formula	symmetry	case	method	remark	result	experimental value
ScGa3Al2As6	P3m1	-	HSE06	-	theoretical minimum direct band gap 1.745 eV	-
CaRuO3	I4/mcm	-	GGA-PBE	doubtful; without LO-TO splitting	ω_max(Γ) 770 cm^-1	-
Mg1 O1	-	-	SevenNet-l3i5 (machine-learned potential)	-	Voigt–Reuss–Hill shear modulus 99.47 GPa; isotropic Young's modulus in the Voigt–Reuss–Hill (VRH) scheme 239.4 GPa; elastic modulus C11 240.3 GPa; elastic modulus C12 81.47 GPa; elastic modulus C44 115.6 GPa; polycrystalline Poisson's ratio ν (Hill average) 0.203	shear modulus = 129 GPa (isotropic-solid value), Young's modulus = 300 GPa (rock-salt), C11 = 297.8 GPa (single crystal, 300 K), C12 = 92 GPa (single crystal), C44 = 154.6 GPa (rock-salt, single crystal, 293 K), Poisson's ratio = 0.18 (295 K, Voigt-Reuss-Hill average of measured elastic constants)
Al3 Ga1 O6	R3	under an applied pressure of 8 GPa	GGA-PBEsol	-	volume strain ε_V -3.118 %	-